crystal & symmetry & case & method & remark & result & experiment \\
\hline
Ge2MgO6Zn & R3, rhombohedral & - & HSE06@PBE & - & computed band gap 4.87 eV & - \\
Hg2SeTe(110) surface & Pmc21, orthorhombic & slab thickness = 11.6 Å & PBE+D3(BJ) & - & ionization potential 5.09 eV & - \\
YAlSi (yttrium aluminum silicide) & Cmcm, orthorhombic & - & MACE-MPA-0 (machine-learned potential) & - & volume 19.6 Å³ per atom & volume 19.57 Å³/atom (diffraction) \\
Zn2Cd3SSe2Te2 & Cm & - & DFT-PBE & doubtful & hole mass (harmonic mean over directions) 0.480 m_e & - \\
15R-carborundum & R3m, rhombohedral & - & DFT-r2SCAN & - & lattice constant a 3.078 Å; lattice constant c 37.77 Å & a = 3.07 Å (15R, 298 K) \\
HfTi3N4 & C2/m & (010) surface, 7.6 Å film & DFT-PBEsol & - & surface energy 3.03 J/m² & - \\
zinc tin nitride (ZnSnN2) & P3m1, trigonal & (11-20) surface plane, slab thickness = 6.8 Å & DFT-r2SCAN & - & computed band gap 0.27 eV & - \\
AsGa2In4P2Sb3 & P1, triclinic & - & DFT-PBEsol & - & energy of formation -0.14 eV per atom & - \\